{"compound": "ordered Cd₀.₂₅Zn₀.₇₅O", "space_group": "P3m1, No. 156", "method": "r²SCAN", "V/N [Å³/atom]": 13}
{"compound": "Sc₄Te₂Se", "space_group": "R-3m, No. 166", "method": "GGA-PBEsol", "V/N [Å³/atom]": 23}
{"compound": "lithium magnesium cadmium phosphide Li₂MgCdP₂", "space_group": "P-4m2, No. 115", "method": "r²SCAN+rVV10", "V/N [Å³/atom]": 18}
{"compound": "silver niobium oxide AgNb₁₄O₃₆", "space_group": "Immm, No. 71", "method": "r²SCAN", "V/N [Å³/atom]": 14}
{"compound": "Sc3TeS", "space_group": "P21/m", "method": "r²SCAN", "V/N [Å³/atom]": 21}
{"compound": "zirconium selenide ZrSe₂", "space_group": "P-3m1, No. 164", "method": "vdW-DF-cx", "V/N [Å³/atom]": 25}
{"compound": "barium platinum antimonide Ba₂PtSb₂", "space_group": "C2/m, No. 12", "method": "GGA-PBEsol", "V/N [Å³/atom]": 33}
{"compound": "Ho5ZnIn4", "space_group": "P4/mmm", "method": "r²SCAN", "V/N [Å³/atom]": 25}
{"compound": "bismuth indium selenide Bi₂InSe₄", "space_group": "R-3m, No. 166", "method": "optB88-vdW", "V/N [Å³/atom]": 28}
{"compound": "tantalum selenide TaSe₃", "space_group": "P2₁/m, No. 11", "method": "r²SCAN+rVV10", "V/N [Å³/atom]": 22}
{"compound": "Ti3TaN4", "space_group": "Pm-3m", "method": "r²SCAN", "V/N [Å³/atom]": 10}
{"compound": "calcium aluminum oxide Ca₃Al₂O₆", "space_group": "R-3, No. 148", "observed": "Ca3Al2O6 (Pm-3m): volume 13.43 Å³/atom (diffraction)", "method": "r²SCAN+rVV10", "V/N [Å³/atom]": 14}
{"compound": "monoclinic AlGaO₃", "method": "r²SCAN+rVV10", "V/N [Å³/atom]": 10}
{"compound": "K4CS4", "space_group": "P-43m", "system": "no spin", "method": "HSEsol", "V/N [Å³/atom]": 26}
{"compound": "In₁₂Sc₁₈Te₃₆Cl", "space_group": "P-1, No. 2", "system": "NM calculation", "method": "r²SCAN+rVV10", "V/N [Å³/atom]": 31}
{"compound": "LaTeS", "space_group": "P4/nmm, No. 129", "system": "NM calculation", "method": "r²SCAN+rVV10", "V/N [Å³/atom]": 27}
{"compound": "lithium terbium selenide LiTbSe₂", "space_group": "R-3m, No. 166", "method": "r²SCAN", "V/N [Å³/atom]": 23}
{"compound": "Fe4Al3Si", "space_group": "I4/mmm", "method": "r²SCAN", "V/N [Å³/atom]": 12}
{"compound": "beta-OsP₄", "method": "HSE06", "V/N [Å³/atom]": 15}
{"compound": "SrMgFe₂Ti₂P₆O₂₄", "space_group": "R3, No. 146", "method": "r²SCAN+U", "V/N [Å³/atom]": 13}
{"compound": "CaB2O4", "space_group": "Pbcn", "observed": "volume 10.98 Å³/atom (diffraction)", "method": "HSE06", "V/N [Å³/atom]": 11}
{"compound": "D019 PtCo₃", "method": "r²SCAN", "V/N [Å³/atom]": 12}
{"compound": "Mn6AlGe", "space_group": "P4/mmm", "method": "r²SCAN+rVV10", "V/N [Å³/atom]": 13}
{"compound": "PrFe2GeC", "space_group": "Cmcm", "method": "r²SCAN", "V/N [Å³/atom]": 16}